ordered Cd0.5Zn0.5S0.5Se0.5 (No. 156) by RPBE → calculated band gap 1.15 eV; vs measured: Cd0.5Zn0.5S0.5Se0.5 (wurtzite, P63mc): band gap = 2.45 eV (film, 300 K, optical transmission)
VNbN (No. 156) by GGA-PBE → calculated band gap 0.00 eV
H4MgO2BrCl (Cm) by HSE06 hybrid DFT → calculated band gap 5.70 eV
Bi2S3 (Pnma), -2% uniaxial strain along [010] by HSE06 hybrid DFT → calculated band gap 1.83 eV; vs measured: unstrained Bi2S3 (Pnma): band gap = 1.3 eV (direct)
MoSSe (P3m1) by WC → calculated band gap 0.35 eV; vs measured: MoSSe (P3m1): band gap = 1.96 eV (film, 1 layer, 13 K, scanning tunnelling spectroscopy)
HfSSe, 2D form by HSE06 hybrid DFT → calculated band gap 1.43 eV
KCu4S3 (No. 123) by r2SCAN meta-GGA → calculated band gap 0.00 eV; vs measured: band gap = 0 eV (metallic, no gap)
Ta2O5 (No. 65) by PBE0@PBE → calculated band gap 4.67 eV; vs measured: Ta2O5 (phase not stated): band gap = 3.9 eV
K3W4O12 (No. 229), at 16 GPa by GGA-PBE → calculated band gap 0.00 eV
Sr2TiSnO6 (No. 83) by rev-vdW-DF2 → calculated band gap 2.26 eV
In2GaAl3N6 (No. 156) by r2SCAN meta-GGA → calculated band gap 1.51 eV
ordered Mg0.25Zn0.75O (No. 121), +2.4% biaxial strain in the (001) plane, other dimensions held by PBE0@PBE → calculated band gap 3.64 eV; vs measured: Mg0.25Zn0.75O (alloy, wurtzite, P63mc): band gap = 3.8 eV (film, 300 K, optical absorption)
Nb4AsP3 (C2), +1% biaxial strain in the (001) plane by GGA-PBE → calculated band gap 0.00 eV
KAlO2 (Fd-3m) by GGA-PBEsol → calculated band gap 2.88 eV
ZrTiO4 (Cmmm) by GGA-PBE → calculated band gap 2.18 eV; vs measured: ZrTiO4 (alloy, Pbcn): band gap = 3.65 eV (diffuse reflectance at room temperature)
ordered Ge0.5Sn0.5O2 (No. 115) by HSE06@PBE → calculated band gap 2.07 eV